V2NiBa3O9 (P6_3/mmc) / DFT-r2SCAN / calculated k-mesh bandgap (can be wider than the actual bandgap, values under 0.1 eV given as 0): 1.95 eV
zincblende AlP (F-43m) / RPBE+D4 / average volume per atom: 19.9 Å³ per atom
Ti3VO8 (Immm), -0.5% uniaxial strain along [010] / CHGNet 0.3.0 (machine-learned potential) / ΔE vs. the undeformed cell: 0.179 meV/atom / σ_uniaxial (tensile > 0): -0.726 GPa
Ga2AlIn3P3As3 (P31m), +1% biaxial strain in the (0001) plane, other dimensions held / HSEsol / calculated band gap E_g: 0.53 eV
ordered Na0.5Li0.5H (P4/mmm), -1% biaxial strain in the (001) plane / DFT-PBEsol / lattice parameter along the a axis: 3.125 angstrom / c: 4.467 angstrom / density: 1.216 g/cc / mean NN distance: 2.210 angstrom / min. H–1NN distance: 2.210 angstrom / maximum distance from H to its first-shell neighbors: 2.233 angstrom
TiSiC2 (P3m1), at 6 GPa / DFT-PBE / average volume per atom: 11.5 Å³ per atom
rocksalt ScN / vdW-DF (remark: doubtful: the gap is so narrow that the bands may be crossed or inverted) / calculated direct gap E_g,dir: 0.948 eV [expt.: smallest direct gap = 2.1 eV (rock-salt)]
sodalite-type MgO, -2% biaxial strain in the (001) plane / rigid-ion Morse (force field) / average volume per atom: 14.6 Å³ per atom [expt.: unstrained MgO (Fm-3m): volume = 9.35 Å³/atom (300 K, diffraction)]